First-principles data

Within BEEF-vdW, ZrTe2 [R-3m] (biaxially strained by -0.5% in the (0001) plane) is found to have a DOS within ~0.2 eV of EF of 0.308 states/eV per atom, an average vF of 4.469 10⁵ m/s, a strain-induced change in total energy of 0.412 meV/atom and an average in-plane normal stress (+ tensile, − compressive) of -0.290 GPa.
Within MACE-MPA-0 (machine-learned potential), Sn2HfO4 [P42/mbc] is found to have a mean atomic volume of 17.5 A^3/atom.
Within r²SCAN, Ti2LiSb3 [P-4m2] is found to have an electron-phonon resistivity at 300 K of 92.6 μΩ·cm.
Within r²SCAN, InGa2NAs2 [Imm2] is found to have a mean atomic volume of 20.0 A^3/atom.
ordered Ca5Mg0.5Cd0.5 [I4/mmm] was studied in LDA, where its mean atomic volume equals 35.9 A^3/atom.
Sr2AgAuO4 [C2/m] (+1% biaxial strain in the (100) plane) was studied in HSE06, where its calculated lowest direct bandgap equals 1.960 eV, its strain-induced change in total energy equals 1.343 meV/atom and its average in-plane normal stress (+ tensile, − compressive) equals 1.384 GPa.
TiIr2Ga [I4/mmm] was studied in MACE-MPA-0 (machine-learned potential), where its heat of formation equals -0.77 eV per atom.
ZrSe3 [P2_1/m] (ε_[010] = -1%, uniaxial) was studied in r²SCAN+D3(BJ), where its distance from Se to its farthest first-shell neighbor equals 2.886 Å and its mean transverse strain ε_trans equals 0.233 %.
Within LDA, 3R-MoTe2 [R3m] is found to have a mean atomic volume of 24.9 A^3/atom. As measured, MoTe2 (P63/mmc) has a volume of 24.96 Å³/atom (diffraction).
Ga4TeS3H4 [P1] was studied in PET-OMat-S+D3(BJ) (machine-learned potential), where its arithmetic mean of the Voigt and Reuss shear moduli equals 12.12 GPa, its Hill Young's modulus EH equals 29.33 GPa, its highest phonon frequency at q = 0 for the cell used in the calculation equals 4166 1/cm and its Poisson's ratio (Voigt–Reuss–Hill average) equals 0.211.
Y3InN [Pm-3m] was studied in HSE06, where its DOS within ~0.2 eV of EF equals 0.352 states/eV per atom, its arithmetic mean of the Voigt and Reuss shear moduli equals 71.63 GPa, its Hill Young's modulus EH equals 170.7 GPa, its C11 equals 186.7 GPa, its C12 equals 45.17 GPa and its C44 equals 72.23 GPa.
Within v2-sregTM, ZnTe [F-43m] (ε_[111] = +0.8%, uniaxial) is found to have a calculated band gap Eg of 1.59 eV. Measurements on unstrained ZnTe (F-43m) find a band gap of 2.28 eV (298 K).
Al3P2N [P-4m2] was studied in vdW-DF-cx, where its calculated lowest direct bandgap equals 1.884 eV.
Within PBEsol, YScAl2N4 [R3m] (remark: doubtful: the gap is so narrow that the bands may be inverted) is found to have a direction-averaged hole mass mh (harmonic mean) of 0.417 m0.
InAl2BP4 [R3m] was studied in PBEsol (remark: without LO-TO splitting), where its maximum zone-center phonon frequency (no LO-TO splitting) equals 717 1/cm.
Sc3RuCu2 [P4/mmm] was studied in PBEsol, where its electron-phonon resistivity at 300 K equals 14.3 μΩ·cm.